DFT results

Formula & Symmetry & Case & experiment & Functional & Remark & Result \\
\hline
cubic iron aluminum germanide Fe14AlGe & Pm-3m & - & - & DFT-r2SCAN & - & maximum atomic magnetic moment μ_max 2.76 Bohr magnetons; saturation magnetization 2.20 T; modulus of the electron spin polarization P(EF) 14 %; magnetic energy difference ΔE = E_other − EFM (lowest-energy other order) 157 meV per magnetic atom \\
monoclinic lanthanum rhodium germanide LaRhGe & P2_1/c & - & - & DFT-r2SCAN & - & shear modulus of elasticity 24 GPa; Young's modulus of elasticity 65 GPa \\
orthorhombic SiNF & Pmn2_1 & - & - & r2SCAN+rVV10 & - & formation energy per atom -2.21 eV atom⁻¹ \\
triclinic silver tantalum fluoride AgTa2F12 & P-1 & - & - & r2SCAN+rVV10 & - & crystal density 5.55 g/cm³; formation energy with respect to competing phases -10 meV per atom; E_coh 5.07 eV atom⁻¹ \\
antiperovskite Sr3SbN & - & - & optical gap 1.15 eV (at an unstated temperature, by diffuse reflectance, on a powder) & DFT-HSE06 & - & computed lowest direct bandgap 0.97 eV \\
Ba2NbVO6 & I4/mmm & - & - & DFT-r2SCAN & - & mean atomic volume 13.2 A^3/atom \\
monoclinic FeCo4Al intermetallic & C2/m & (11-2) surface plane & - & DFT-r2SCAN & - & surface energy σ 2.37 J/m2 \\
YCoSn & Pnma & - & - & DFT-r2SCAN & - & mean atomic volume 21.1 A^3/atom \\
rhombohedral magnesium nickel hydride MgNi3H6 & R3 & - & - & DFT-r2SCAN & - & crystal density 5.08 g/cm³; formation energy with respect to competing phases 29 meV per atom; E_coh 3.07 eV atom⁻¹; DOS at the Fermi level 0.23 per eV per atom \\
rhombohedral Mg6Al7 intermetallic & R-3m & - & - & DFT-r2SCAN & - & formation energy per atom -0.01 eV atom⁻¹ \\
hexagonal scandium iron silicide Sc2Fe3Si & P6_3/mmc & - & - & DFT-r2SCAN & - & shear modulus of elasticity 90 GPa; Young's modulus of elasticity 217 GPa \\
α-LiFeO2-type lithium indium oxide & - & - & band gap 4.0 eV (tetragonal, powder, UV-vis diffuse reflectance) & G0W0 with the Bethe-Salpeter equation (from r2SCAN) & estimated for the indirect exciton, with the direct one at 4.32 eV & computed optical band gap (G0W0-BSE) 3.67 eV \\
orthorhombic cesium lanthanum cadmium telluride CsLaCdTe3 & Cmcm & (010) surface plane & - & DFT-r2SCAN & - & ionisation energy 3.33 eV \\
tetragonal samarium manganese silicide SmMnSi & P4/nmm & - & - & DFT-r2SCAN & - & formation energy per atom -0.65 eV atom⁻¹ \\
Bi5Fe2O12 & C2/m & - & - & r2SCAN+U & the magnetic order is undecided & magnetization M 0.47 μ_B/atom \\
orthorhombic cesium yttrium beryllium telluride CsYBeTe3 & Cmcm & - & - & DFT-r2SCAN & - & r2SCAN-calculated ε_inf 5.77 \\